Computed values

- Mn6GaGe (space group P4/mmm), +1% biaxial strain parallel to (100): r²SCAN net magnetization 0.46 μB per atom
- Cr2Co3Ir3 (space group Fmmm), ε = +2.25% along [100], all other strain components zero: PBEsol (remark: doubtful) net magnetization 0.04 μB per atom
- ilmenite-type nickel titanate, R-3-type order, 25% pairs of dissimilar atoms: mTASK net magnetization 0.40 μB per atom [observed: NiTiO3 (R-3): saturation moment per atom 0.446 μB (in a saturating field, 1.5 K, pulsed-field magnetisation)]
- manganese(III) oxide (space group R-3c): PBEsol net magnetization 0.00 μB per atom
- Ba2CuSi2O7 (space group P-421m), at 2 GPa: r2SCAN0 net magnetization 0.08 μB per atom
- Gd2Ni2In (space group P4/mbm): LDA+U+SOC net magnetization 2.84 μB per atom
- Hf3VRh4 (space group I4/mmm): PBEsol (remark: doubtful) net magnetization 0.33 μB per atom
- Bi2Mo2O7 (space group Fd-3m): mBEEF net magnetization 0.36 μB per atom
- MnFePtNi5 (space group Amm2), lattice fixed to that of MnFeCoNi5: r²SCAN net magnetization 1.33 μB per atom
- Nb2FeNi9 (space group P4/mmm): r2SCAN+rVV10 net magnetization 0.40 μB per atom
- Cu3Nb2S8 (space group P-3m1): r2SCAN+D3(BJ) net magnetization 0.23 μB per atom
- corundum-type V2O3 (space group R-3c), +0.5% biaxial strain in the (11-20) plane: LDA net magnetization 0.45 μB per atom
- Mn2Pd4InSn (space group R-3m), magnetic moments reversed on every other (0001) plane: r²SCAN net magnetization 0.00 μB per atom
- CuMnO2 (space group P-1), +1% [100] uniaxial strain: vdW-DF2 net magnetization 0.00 μB per atom
- ErSeI (space group Pmmn), +1% biaxial strain parallel to (001): HSE06+D3(BJ) (remark: not the ground state) net magnetization 1.00 μB per atom
- V2CrRh5 (space group Cm): r2SCAN+rVV10 net magnetization 0.39 μB per atom
- Na2AuCoO4 (space group Pm), P = 4 GPa: PBEsol net magnetization 0.00 μB per atom
- Ru5CoNi2 (space group I4/mmm), P = 8 GPa: LDA (VWN) net magnetization 0.18 μB per atom
- MnPd7 (space group Cmmm): r²SCAN net magnetization 0.83 μB per atom
- Fe4Co2SiGe (space group P-4m2), +2.25% shear strain between [001] and [100]: PBEsol net magnetization 1.23 μB per atom
- MnPt4CoNi3 (space group Imm2), +1% biaxial strain parallel to (001): r²SCAN net magnetization 1.01 μB per atom
- Cs2NpI6 (space group Fm-3m): LDA+U net magnetization 0.37 μB per atom
- MnCoPd2Ni8 (space group P-1), +2.4% biaxial strain in the (001) plane, other dimensions held: r²SCAN (remark: doubtful: the cells may be in different spin or electronic states, so their differences needn't come from the stated change) net magnetization 1.05 μB per atom
- gupeiite (triiron silicide), -4.5% [111] uniaxial strain: HSE06 net magnetization 2.00 μB per atom [observed: unstrained Fe3Si (DO3, Fm-3m): saturation moment per atom 1.2 μB (extrapolated to 0 K)]